First-principles data

| Compound | Symmetry | Case | Method | Result | expt. |
|---|---|---|---|---|---|
| rhombohedral GaAl3N2As2 | R3m | - | PBE+D3 | volume per atom 16.1 Å^3/atom | - |
| wurtzite-derived ZnSiN2 | - | -1% uniaxial strain parallel to [001] | HSE06 | calculated direct band gap 5.247 eV | - |
| 4H-ZnS | P63mc | - | PBE | volume per atom 20.2 Å^3/atom | volume 19.81 Å³/atom (4-layer polytype, diffraction) |
| cubic perovskite YAlO3 | - | - | AM05 | orientationally averaged effective hole mass (harmonic average) 0.720 mₑ | - |
| PbSiC2 | P3m1 | - | HSE06@PBE | calculated direct band gap 1.373 eV | - |
| orthorhombic SiGe3O8 | Immm | ε_biax = +1.5% in the (001) plane | HSE06@PBE | calculated direct band gap 3.752 eV | - |
| cubic lanthanum scandium bismuth oxide La2ScBiO6 | Fm-3m | - | r²SCAN | ΔHf -2.71 eV/atom | - |
| trigonal beryllium zinc sulfide BeZnS2 | P3m1 | - | PBE | volume per atom 17.3 Å^3/atom | - |
| monoclinic cadmium zinc oxide CdZn2O3 | Cm | -1% uniaxial strain parallel to [010] | PBEsol | unit-cell edge length a 12.40 Å; lattice parameter b 3.287 Å; unit cell dimension c 8.008 Å; calculated density 6.147 g/cm^3; mean nearest-neighbor separation 1.997 Å; shortest Zn–neighbor distance in the first coordination shell 1.930 Å | - |
| rhombohedral Sr4SSe3 | R-3m | -1% uniaxial strain parallel to [11-20] | PET-OMat-S (machine-learned potential) | energy difference ΔE with respect to the unstrained lattice 0.581 meV atom⁻¹; stress along the uniaxial loading direction (positive for tension) -0.624 GPa | - |
| orthorhombic Al2In2BiAs2Sb | Pmm2 | - | PBE+D3 | volume per atom 29.5 Å^3/atom | - |
| cubic Ca3Al intermetallic | Fm-3m | - | r²SCAN | DOS near EF (about ±0.2 eV) 0.691 states/eV per atom; mean magnitude of the group velocity on the Fermi surface 4.058 10⁵ m/s | - |
| tetragonal manganese iron arsenide MnFeAs | P4/nmm | +3% uniaxial strain parallel to [110] | PBE | volume per atom 13.8 Å^3/atom | unstrained MnFeAs (P4/nmm): volume 14.00 Å³/atom (diffraction) |
| rhombohedral Al4C3 | - | - | PET-OMAD-S (machine-learned potential) | ΔHf -0.10 eV/atom | formation enthalpy -49.5 kcal/mol, or -0.307 eV/atom (rhombohedral) |
| LiNb2AgO6 | R32 | -1% uniaxial strain along [0001] | PET-OMat-S (machine-learned potential) | volume per atom 11.9 Å^3/atom | - |
| hexagonal bismuth indium gallium oxide Bi2InGaO6 | P-6m2 | - | WC | calculated direct band gap 1.898 eV | - |
| tetragonal MnAuNiIn intermetallic | P4/nmm | - | PBEsol | DOS near EF (about ±0.4 eV) 0.518 states/eV per atom; spin polarization ratio near the Fermi energy -15.19 %; maximum atom-resolved spin moment 3.631 Bohr magnetons; relative energy vs. F-43m ordering 12.35 meV atom⁻¹ | - |
| monoclinic zinc gallium aluminum oxide Zn6GaAl3O12 | Cm | - | SevenNet-l3i5 (machine-learned potential) | lowest optical phonon frequency at Γ (imaginary shown as negative) 60.82 cm-1 | - |
| zinc bismuth telluride ZnBi2Te4 | - | 2D sheet, under an in-plane biaxial strain of +3.6% | HSE06@PBE | ionisation energy 5.51 eV | - |
| hexagonal TiCuSn intermetallic | P6_3mc | +3% [1-100]/[11-20] shear strain | PBEsol | DOS near EF (about ±0.2 eV) 0.526 states/eV per atom; energy difference ΔE with respect to the unstrained lattice 2.756 meV atom⁻¹; tangential stress 1.793 GPa | - |
| trigonal W2Mo intermetallic | P-3m1 | ε_biax = +0.75% in the (0001) plane | EAM (force field) | energy difference ΔE with respect to the unstrained lattice 2.882 meV atom⁻¹; average in-plane stress (tensile positive) 3.852 GPa | - |
| orthorhombic GeSi2 | Imma | - | r²SCAN | orientationally averaged effective hole mass (harmonic average) 0.180 mₑ | - |
| orthorhombic silver antimonide Ag3Sb | Pmmn | biaxially strained by +3% in the (010) plane, cell otherwise fixed | PBEsol | mean nearest-neighbor separation 2.946 Å; shortest Sb–neighbor distance in the first coordination shell 2.958 Å; largest Sb–ligand distance in the first coordination shell 3.138 Å | - |
| half-Heusler ZrCoSb | - | - | SevenNet-0 (machine-learned potential) | ΔHf -0.67 eV/atom | - |